We ran r²SCAN on Ru4 Si3 Zn1 in P4/mmm and found that its calculated band gap is 0.00 eV. When Ba4CaTiNb2O12 in Cm is calculated with HSE06, the calculated band gap is 3.96 eV. When In2 S1 Si1 in P3m1 is calculated with HSE06, the calculated band gap is 0.00 eV. When Ba3 O5 Si1 in I4/mcm is calculated with HSE06, the calculated band gap is 5.02 eV. When Cr3 Te4 in C2/m is calculated with r²SCAN, the calculated band gap is 0.00 eV. We ran r²SCAN on NaCl-type ScS and found that its calculated band gap is 0.00 eV. In experiments on it, the band gap is 0 eV (metallic, no gap). We ran HSE06 on Ag1 Bi2 Se5 Sn1 Tl1 in R3m (remark: without spin-orbit coupling) and found that its calculated band gap is 0.31 eV. When Al1 Sb1 in F-43m is calculated with HSEsol, the calculated band gap is 1.68 eV. Measurements on it find a band gap of 1.58 eV (sphalerite, 300 K, indirect). When Ge1 N4 Ti1 Zn2 in Pc is calculated with DD-r²SCANH with spin-orbit coupling, the calculated band gap is 4.34 eV. When Bi1 Nb1 O4 in C2/c is calculated with DD-r²SCANH with spin-orbit coupling, the calculated band gap is 3.73 eV. As measured, Bi1 Nb1 O4 (Pnna) has a band gap of 3.08 eV (powder, diffuse reflectance). When MgSe2 in Pnnm is calculated with HSE06, the calculated band gap is 2.02 eV. We ran HSEsol on Al3 C4 La1 Si1 in Cm and found that its calculated band gap is 0.90 eV.